Computed values

orthorhombic Lu2S2Te (#71) by HISS => calculated Eg^dir 3.230 eV, hole eff. mass (directional harmonic avg.) 0.332 m0
monoclinic K2HOCl (#11) by r2SCAN+D3(BJ) => calculated Eg^dir 4.591 eV
monoclinic InGa5Te4S2 (#8) by HSE06+D3(BJ) => calculated Eg^dir 1.606 eV, hole eff. mass (directional harmonic avg.) 0.533 m0
hexagonal Ba2AgAuAs2(11-20) (#187), 4.5 Å film by HSE06 => calculated Eg^dir 1.247 eV
Na3Ba3AsSb2, thin film exposing the (10-10) face, about 7 Å thick (on the ordered crystal's own axes), with Sr for the outermost Ba by mBEEF => calculated Eg^dir 0.439 eV
trigonal K2Mg2Si2O7(10-10) (#162), 8.8 Å film by sX-LDA => calculated Eg^dir 4.725 eV
hexagonal SrHOCl(11-20) (#186), 10.3 Å film by HISS => calculated Eg^dir 6.534 eV
trigonal Sn4TeS7 (#156) by GW (G0W0@r2SCAN) => calculated Eg^dir 1.822 eV
trigonal Cs3Cl2Br(11-20) (#164), 9.9 Å film by HSE06@PBE => calculated Eg^dir 5.003 eV
rhombohedral Cd4ZnSe2Te3(11-20) (#160), 8.8 Å film by r2SCAN => calculated Eg^dir 1.811 eV
orthorhombic KPdH (#63) by HSE06 => calculated Eg^dir 1.907 eV
orthorhombic Ba2ZnBi2 (#72) by HSE06 => calculated Eg^dir 0.847 eV
orthorhombic calcium thiosilicate(010) (#70), 11.9 Å film by GW (G0W0@PBEsol) => calculated Eg^dir 4.814 eV
tetragonal TlAlPo2(100) (#140), 8.6 Å film by PBEsol => calculated Eg^dir 0.719 eV
hexagonal BaCaS2 (#194) by HSE06 => calculated Eg^dir 3.667 eV
BaCaAs2 (P-6m2), (11-20) surface, 14.2 Å film by TASK => calculated Eg^dir 0.607 eV
ScNbO4 (C2/c), (110) surface, 9.0 Å film by TASK => calculated Eg^dir 4.122 eV; vs measured: bulk ScNbO4 (monoclinic wolframite-type, P2/c): band gap = 4.8 eV (powder, UV-vis diffuse reflectance)
SrAs2O6 (P63/mcm), (10-11) surface, 5.9 Å film by HSE03 => calculated Eg^dir 4.790 eV
Ba4GeBr4 (C2/m), (010) surface, 9.5 Å film by HISS+SOC => calculated Eg^dir 0.813 eV
BaAgBiTe3 (P21/m), (010) surface, 4.5 Å film by HISS => calculated Eg^dir 2.202 eV
monoclinic Mg2BN2Br(010) (#15), 9.9 Å film by HSE06 => calculated Eg^dir 3.473 eV
tetragonal Ga2SiS(110) (#122), 9.8 Å film by HISS => calculated Eg^dir 1.703 eV
monoclinic Zn5SSe2Te2 (#8) by SOGGA => calculated Eg^dir 0.870 eV
monoclinic Cd4HgS4Te(010) (#8), 8.4 Å film by HSE06 => calculated Eg^dir 2.255 eV
tetragonal CdZn2O3 (#119) by HISS => calculated Eg^dir 2.540 eV
hexagonal MgCuP(11-20) (#186), 11.8 Å film by sX-LDA (remark: doubtful: the cells may differ in a second way, such as a distortion that only some of them made, so their differences needn't come from the stated change) => calculated Eg^dir 0.916 eV
LiCdInSe3 (Cm) by HSE06 => calculated Eg^dir 2.007 eV
rock-salt lead polonide(001), 16.4 Å film by HSE06 => calculated Eg^dir 0.780 eV
monoclinic Ba2SiO2S2(010) (#11), 6.1 Å film by HSE06 => calculated Eg^dir 4.288 eV
monoclinic Al6P5Sb(100) (#5), 11.8 Å film by HISS => calculated Eg^dir 1.820 eV
hexagonal K4MgCdSn2(11-20) (#187), 10.4 Å film by HSE06 => calculated Eg^dir 0.498 eV
monoclinic CuAlSTe(010) (#9), 4.0 Å film by GW (G0W0@r2SCAN) => calculated Eg^dir 4.117 eV